DFT-HSE06 run on Ba2CrNbSO5 (I4mm) (remark: not the ground state) finished: energy of formation = -2.51 eV/atom
PET-MAD-S 1.6 (machine-learned potential) run on sodium hexafluorotantalate (Fm-3m) finished: energy of formation = -3.48 eV/atom
r2SCAN+rVV10 run on Sr2LaFe3O9 (P-3m1) (remark: doubtful: it includes the strain energy of another functional's geometry) finished: energy of formation = -2.53 eV/atom
DFT-HSE06 run on Ta4MnCo (I422) finished: energy of formation = 0.28 eV/atom
PET-OMat-S (machine-learned potential) run on Ag2HgSiTe4 (I-42m) finished: energy of formation = -0.12 eV/atom
DFT-r2SCAN run on PdCu4In (F-43m) finished: energy of formation = -0.11 eV/atom
MS0 run on Zn2Ge (Fm-3m) finished: energy of formation = 0.09 eV/atom
DFT (LDA) run on Ti3C2P (P6_3/mmc) finished: energy of formation = -1.07 eV/atom
DFT-PBEsol run on NbMn4Pb (F-43m) finished: energy of formation = 0.15 eV/atom
BEEF-vdW run on B5N3P2 (Cm) (remark: doubtful: it includes the strain energy of another functional's geometry) finished: energy of formation = -0.49 eV/atom
PET-MAD-S 1.6 (machine-learned potential) run on ZrNb5C6 (P4/mmm) finished: energy of formation = -0.74 eV/atom
DFT-PBEsol run on Ta2WRu3 (Amm2) finished: energy of formation = -0.07 eV/atom
PET-OMat-S (machine-learned potential) run on MgCu4Al (F-43m) finished: energy of formation = -0.14 eV/atom
DFT-PBEsol run on TiPtSi (P-62m) finished: energy of formation = -1.03 eV/atom
DFT-HSE06 run on TiTaV2Ge2 (P4mm) (remark: doubtful: it includes the strain energy of another functional's geometry) finished: energy of formation = -0.62 eV/atom
AM05 run on TaW5 (Cmmm) (remark: doubtful: it includes the strain energy of another functional's geometry) finished: energy of formation = -0.06 eV/atom
r2SCAN+SOC run on LiGeSb (P6_3mc) finished: energy of formation = -0.21 eV/atom
DFT-r2SCAN run on Cd5ZnSe2Te4 (P3m1) finished: energy of formation = -0.61 eV/atom
PET-OMAD-S (machine-learned potential) run on RbLiCu2Br4 (I222) finished: energy of formation = -1.02 eV/atom
DFT-PBEsol run on AuRhCu2 (P4/mmm) finished: energy of formation = 0.06 eV/atom
DFT-PBEsol run on ZnWO4 (P2/c) finished: energy of formation = -1.99 eV/atom; vs experiment: formation enthalpy -293 kcal/mol, or -2.12 eV/atom (298 K)
DFT-PBEsol run on TaMn4Os (F-43m) finished: energy of formation = -0.19 eV/atom
DFT-PBEsol run on TlAgSe (P4/nmm) finished: energy of formation = -0.21 eV/atom; vs experiment: TlAgSe (Pnma): formation enthalpy -74.3 kJ/mol (298 K, EMF)
DFT-r2SCAN run on Zn4SeS3Br4 (P1) finished: energy of formation = -0.78 eV/atom